Simulation summary

As measured, CdS (wurtzite, P63mc) has a band gap of 2.5 eV. We ran rMGGAC on tetragonal CdS (P42/mnm) and found that its theoretical smallest direct gap is 2.358 eV.

As measured, bulk GeO2 (rutile, P42/mnm) has a band gap of 4.68 eV (10 K, optical absorption). We ran GGA-PBEsol on the (101) surface of α-cristobalite GeO2 (P41212) (8.2 Å film) and found that its theoretical smallest direct gap is 3.364 eV.

Experiment gives Tl2CdGeSe4 (I-42m) a band gap of 1.71 eV (tetragonal). When Tl2CdGeSe4 (I-42m) is calculated with sX-LDA, the theoretical smallest direct gap is 1.003 eV.

When the (100) surface of MgC2 (P42/mnm) (11.8 Å film) is calculated with HSE, the theoretical smallest direct gap is 3.931 eV.

In the lab, bulk Ta2O5 (Amm2) shows a band gap of 4.0 eV (powder, diffuse reflectance). When the (001) surface of B-Ta2O5 (C2/c) (8.0 Å film) is calculated with HSEsol, the theoretical smallest direct gap is 4.436 eV.

When the (001) surface of triclinic LiCdBO3 (P-1) (16.5 Å film) is calculated with HISS+SOC, the theoretical smallest direct gap is 5.394 eV.

We ran GGA-PBEsol on the (010) surface of monoclinic Hg5SeTe4 (Cm) (6.8 Å film) and found that its theoretical smallest direct gap is 0.709 eV.

We ran HSE on the (001) surface of lisiguangite (CuPtBiS3) (6.2 Å film) and found that its theoretical smallest direct gap is 1.790 eV.

We ran GGA-PBEsol on the (110) surface of Ca2Ti2SnO8 (C2/m) (15.8 Å film) and found that its theoretical smallest direct gap is 3.063 eV.

We ran HSE06+D3(BJ) on a 2D sheet of monoclinic PdSnSe4 (P2/m) (3 layers) and found that its theoretical smallest direct gap is 0.916 eV.

When the (11-20) surface of hexagonal BaCeN2 (P63/mmc) (7.3 Å film) is calculated with HSE, the theoretical smallest direct gap is 1.302 eV.

When the (100) surface of orthorhombic CdHg2STe2 (Imm2) (11.2 Å film) is calculated with HSE, the theoretical smallest direct gap is 1.146 eV.

When monoclinic AgAuCl4 (C2/c) is calculated with HSE06+D3, the theoretical smallest direct gap is 2.139 eV.

We ran HISS on the (010) surface of monoclinic Ag4SiSe4 (Cm) (17.6 Å film) and found that its theoretical smallest direct gap is 1.342 eV.

We ran HISS on the (11-20) surface of hexagonal YTlSSe (P63mc) (10.1 Å film) and found that its theoretical smallest direct gap is 2.736 eV.

When the (10-10) surface of trigonal ScAgSe2 (P-3m1) (13.4 Å film) is calculated with r²SCAN, the theoretical smallest direct gap is 1.144 eV.